First-principles data

compound, symmetry, case, functional, remark, atomic volume [Å3/atom], lab value
cubic ZrSi, "F-43m, No. 216", -, WC, -, 27.2, ZrSi (Cmcm): volume = 17.49 Å³/atom (diffraction)
rhombohedral VAg3SSe3, "R3m, No. 160", -, r²SCAN+rVV10, -, 27.5, -
orthorhombic B3AlP3As, "Amm2, No. 38", -, GFN1-xTB (tight binding), -, 14.6, -
rhombohedral AlY2C, "R-3m, No. 166", -, HSE06, -, 22.0, -
tetragonal Ge2N2O, "I4/mmm, No. 139", -, PBEsol, -, 13.3, Ge2N2O (Cmc21): volume = 13.68 Å³/atom (diffraction)
trigonal Mo2ZrO8, "P-3m1, No. 164", -, rVV10, doubtful: it relaxed to a cell whose proportions differ from the given one's by over 8%, 16.0, Mo2ZrO8 (C2/c): volume = 13.00 Å³/atom (diffraction)
monoclinic SnPb5Te6, "C2/m, No. 12", -, SCAN, -, 34.0, -
tetragonal Al2AgAsSe2, "I-4m2, No. 119", -, r²SCAN+SOC, -, 24.1, -
monoclinic GaCl2Br, "C2/m, No. 12", under an applied pressure of 4.5 GPa, rVV10, -, 24.6, -
orthorhombic La4O4TeS, "Cmmm, No. 65", -, r²SCAN+rVV10, -, 20.9, -
hexagonal NaClF2, "P63/mmc, No. 194", -, LDA, -, 15.4, -
monoclinic AuAg2Pd6Mg3, "C2/m, No. 12", +0.8% equibiaxial strain in (001), HSE06, -, 16.2, -